DFT results

- Ni₆GaZr [P4/mmm, #123]: GGA-PBEsol (remark: without LO-TO splitting) ω_max(Γ) 270 cm⁻¹
- V₂NiSi₂ [P4/mbm, #127]: r²SCAN V/N 12.4 Å³/atom
- NiLi₂Br₅ [Cm, #8]: vdW-DF-cx largest single-site spin moment (m_max) 0.268 Bohr magnetons
- CuCo₂Sr₂O₅ [Amm2, #38]: r²SCAN density ρ 5.499 g/cm^3, average nearest-neighbor distance ⟨dNN⟩ 2.044 Å, lattice parameter a 3.495 Å, unit-cell edge length b 3.867 Å, unit-cell edge length c 19.51 Å, mean distance between the strontium site and the 8 closest atoms 2.627 Å
- CdHgZn2Te4 [Pm]: PET-OMat-S (machine-learned potential) V/N 33.0 Å³/atom
- scheelite hafnium germanate, (110) biaxial strain, ε = +2.4%: r2SCAN0 photon energy at which the absorption coefficient reaches 10 μm⁻¹ 7.497 eV, reflectance (589 nm) 9.946 %, 589 nm refractive index 1.921, optical extinction coefficient at a wavelength of 589 nm 0.000, 193 nm refractive index 2.202, optical extinction coefficient at a wavelength of 193 nm 0.000
- Ba3OS2 [P-3m1], P-3m1 order with 17% unlike pairs: HSE density ρ 4.781 g/cm^3, average nearest-neighbor distance ⟨dNN⟩ 3.037 Å, lattice parameter a 4.308 Å, unit-cell edge length c 21.27 Å
- beta-manganese pyrovanadate, (001) biaxial strain, ε = -1.6%: HSE V/N 12.6 Å³/atom; vs measured: unstrained Mn2V2O7 (C2/m): volume = 12.85 Å³/atom (diffraction)
- ReMoS₄ [P6̄m2, #187]: mBEEF net spin moment 0.12 μB/atom
- NaSbTe₂ [Fdd2, #43]: r²SCAN (remark: doubtful: the cells may differ in a second way, such as a distortion that only some of them made, so their differences needn't come from the stated change) energy relative to the ordered C2/c structure -0.365 meV atom⁻¹
- Zr₃S₂Se₂Te₂ [P3m1, #156], P3m1 ordering, 16% unlike pairs: mBEEF DOS near EF (about ±0.4 eV) 0.458 states/eV per atom
- MgSc2SiO6 [P-6m2]: SevenNet-0 (machine-learned potential) G_Hill 38.73 GPa, isotropic Young's modulus in the Voigt–Reuss–Hill (VRH) scheme 107.5 GPa, single-crystal elastic constant C11 211.9 GPa, single-crystal elastic constant C12 190.1 GPa, single-crystal elastic constant C13 116.5 GPa, single-crystal elastic constant C33 188.6 GPa
- InPd₃Ag₃Sb [Imm2, #44], (010) biaxial strain, ε = +1.2%: GGA-PBEsol DOS near EF (about ±0.2 eV) 0.381 states/eV per atom, ΔE vs. the undeformed cell 2.888 meV atom⁻¹, average in-plane normal stress (+ tensile, − compressive) 2.214 GPa
- X2-Sc2SiO5 [C2/c], +1.5% biaxial strain in the (001) plane: r²SCAN lattice parameter a 13.91 Å, unit-cell edge length b 6.535 Å, unit-cell edge length c 9.848 Å, density ρ 3.455 g/cm^3, average nearest-neighbor distance ⟨dNN⟩ 1.778 Å, shortest O–X distance (X in the first shell) 1.624 Å; vs measured: unstrained Sc2SiO5 (C2/c): density = 3.49 g/cm³
- bismuth [Pnma, #62], at 2 GPa: optPBE-vdW V/N 33.4 Å³/atom; vs measured: Bi (R-3m) at ambient pressure: volume = 35.39 Å³/atom (diffraction)
- CoFeTiGe [F4̄3m, #216], constrained to the CrFeCoGe lattice: r²SCAN ΘD (elastic) 504.7 K
- MoBO₄ [I4̄, #82], constrained to the CrBO₄ lattice: GGA-PBEsol largest single-site spin moment (m_max) 0.767 Bohr magnetons
- ReTa₃S₈ [P6̄m2, #187], (0001) biaxial strain, ε = +4.5%: r2SCAN+D3(BJ) V/N 20.6 Å³/atom
- Zr3Bi2Ga [Cmcm]: r²SCAN ΘD (elastic) 255.1 K
- C₁₂H₂₈NiP₂Se₄ [P2₁/c, #14]: HSE (remark: doubtful) average electron effective mass 2.26 m₀
- InGaS3 [P61]: HSE theoretical electronic band gap 3.24 eV; vs measured: band gap = 2.73 eV (imaging spectroscopic ellipsometry)
- TaSiC₂ [P3m1, #156]: r²SCAN lattice parameter a 3.222 Å, unit-cell edge length c 27.33 Å, density ρ 7.873 g/cm^3, average nearest-neighbor distance ⟨dNN⟩ 1.961 Å
- ordered Mg₀.₅Cd₀.₅SnO₂ [Pmm2, #25]: TASK photon energy at which the absorption coefficient reaches 10 μm⁻¹ 2.006 eV, reflectance (589 nm) 18.34 %, 589 nm refractive index 2.369, optical extinction coefficient at a wavelength of 589 nm 0.502, 193 nm refractive index 1.711, optical extinction coefficient at a wavelength of 193 nm 0.891
- Ca2LiGa3Al4 [P-4m2], on the lattice of Ca2CuGa3Al4: HSE theoretical electronic band gap 0.00 eV
- Lu2NO [R-3m]: r²SCAN lattice parameter a 3.326 Å, unit-cell edge length c 16.35 Å, density ρ 12.08 g/cm^3, average nearest-neighbor distance ⟨dNN⟩ 2.338 Å
- α-PbO2-type SnO2 [Pbcn]: r²SCAN theoretical electronic band gap 2.04 eV; vs measured: SnO2 (Pbcn): band gap = 3.74 eV (film, optical transmission)
- SnHgLi₂S₂Te₂ [C2, #5], +3.6% [010]/[001] shear strain: r²SCAN ΔE vs. the undeformed cell 2.357 meV atom⁻¹, shear stress τ 0.722 GPa
- CrFrTe₂ [R3̄m, #166]: MS2 net spin moment 0.75 μB/atom
- nickel monosilicide [C2/m, #12], constrained to the NiGe lattice: GGA-PBEsol DOS near EF (about ±0.2 eV) 0.384 states/eV per atom
- InAuNi₂ [P4/mmm, #123]: GGA-PBEsol ΘD (elastic) 319.3 K
- HfCrN [P4/nmm], -1% uniaxial strain along [001]: GGA-PBEsol V/N 11.5 Å³/atom
- Y₂ZnSiN₄ [I4̄2m, #121]: GGA-PBEsol V/N 13.9 Å³/atom